Computed values

HSE06@PBE gives the (010) surface plane of gallium orthoniobate (space group #65) (13.4 Å thick) an IP of 8.4 eV.
DFT (PBE) predicts that the (100) surface of Si2CN4 (space group Aea2) (8.3 Å film) has an IP of 6.5 eV.
DFT (PBEsol) predicts that the (11-20) surface plane of ordered KCl0.5Br0.5 (space group #166) (6.8 Å thick) has an IP of 5.5 eV.
rev-vdW-DF2 predicts that a 2D form of boron nitride (space group #187) (3L) has an IP of 6.0 eV.
DFT (PBE) gives the (11-20) surface plane of ordered Cd0.5Zn0.5O (space group #160) (3.4 Å thick) an IP of 5.5 eV.
DFT (PBE) predicts that the (100) surface of Ga2Al3As5 (space group I-4m2) (4.1 Å film) has an IP of 5.5 eV.
PBEsol+D3(BJ) gives the (10-10) surface plane of Ga5AlN6 (space group #157) (4.8 Å thick) an IP of 5.5 eV.
r2SCAN meta-GGA predicts that the (11-20) surface of Ga2AlAs2Sb (space group P3m1) (4.1 Å film) has an IP of 5.5 eV.
PBEsol+D3 gives the (11-20) surface plane of Ga2AlPAs2 (space group #156) (4.0 Å thick) an IP of 5.4 eV.
PBE+D3(BJ) gives a 2D form of rhombohedral tungsten(IV) sulfide (3L) (remark: doubtful) an IP of 5.2 eV. Experimentally, WS2 (R3m) has an ionisation energy of 5.74 eV (film, 1 layer).
DFT (PBE) gives the (11-20) surface of SnGeSeTe (space group R3m) (6.4 Å film) an IP of 4.7 eV.
DFT-LDA predicts that a 2D form of ordered Zn0.5Hg0.5TiO2Cl2 (remark: doubtful) has an IP of 7.7 eV.
DFT (PBEsol) gives the (10-10) surface plane of cinnabar-type mercury(II) telluride (14.3 Å thick) an IP of 4.9 eV. Experimentally, HgTe (F-43m) has an ionisation energy of 5.5 eV (photoelectric threshold).
r2SCAN meta-GGA gives the (100) surface plane of hafnium(IV) oxide (space group #137) (8.9 Å thick) an IP of 5.3 eV.
PBE+D3(BJ) gives a 2D form of MoSeTe (space group #164) (3L) (remark: doubtful) an IP of 4.8 eV.
DFT (PBE) gives the (100) surface of HfZrO4 (space group Pmmn) (3.6 Å film) an IP of 6.3 eV.